formula & symmetry & theory & theoretical band-gap energy [eV] & measured \\
\hline
trigonal RaFeAtO6 & P312 & r²SCAN+U & 0.90 & - \\
CaPu$_2$Se$_4$ & #122 & hybrid DFT (HSE06) & 2.13 & - \\
CsSr$_2$Cl$_5$ & #71 & hybrid DFT (HSE06) & 6.20 & - \\
HgIn2NpBr6 & R3 & hybrid DFT (HSE06) & 1.50 & - \\
Na$_2$ScCrF$_8$ & #65 & hybrid DFT (HSE06) & 5.39 & - \\
Ag$_4$TiSe$_4$ & #121 & hybrid DFT (HSE06) & 1.96 & - \\
CaSnO3 & R-3 & GW (G0W0@r²SCAN) & 5.47 & band gap 4.4 eV (powder, optical absorption) \\
CaCeN2 & I41/amd & hybrid DFT (HSE06) & 2.08 & - \\
Zr$_5$GaSb$_2$ & #140 & DFT (r2SCAN) & 0.00 & - \\
RbUCl5 & C2/c & hybrid DFT (HSE06) & 3.38 & - \\
K2TlVSe4 & I-42m & r²SCAN+rVV10 & 1.45 & - \\
PbSc$_3$(BO$_3$)$_4$ & #155 & hybrid DFT (HSE06) & 0.24 & - \\
C$_{28}$H$_{20}$Cl$_2$F$_{10}$P$_2$Pt & #2 & r²SCAN+rVV10 & 2.96 & - \\
TaVRu2Sb2 & Pm & hybrid DFT (HSE06) & 1.14 & - \\
C$_7$H$_2$AgI$_3$O$_2$ & #14 & hybrid DFT (HSE06) & 3.40 & - \\
NiPtO2 & R-3m & hybrid DFT (HSE06) & 0.00 & - \\
Ba$_2$PaWO$_6$ & #225 & hybrid DFT (HSE06) & 1.49 & - \\
TlCd(NO$_2$)$_3$ & #146 & hybrid DFT (HSE06) & 3.85 & - \\
CaV$_4$O$_4$(PO$_4$)$_4$ & #2 & hybrid DFT (HSE06) & 2.37 & - \\
SrAg$_2$TiF$_8$ & #10 & DFT (r2SCAN) & 1.92 & - \\
Cs$_2$TlCaCl$_5$ & #123 & hybrid DFT (HSE06) & 4.58 & - \\
Cu$_4$NiSi$_2$S$_7$ & #1 & hybrid DFT (HSE06) & 1.50 & - \\
NiMnO$_2$F$_2$ & #13 & GW (G0W0@r²SCAN) & 2.97 & - \\
BaThAs$_2$ & #166 & hybrid DFT (HSE06) & 0.65 & - \\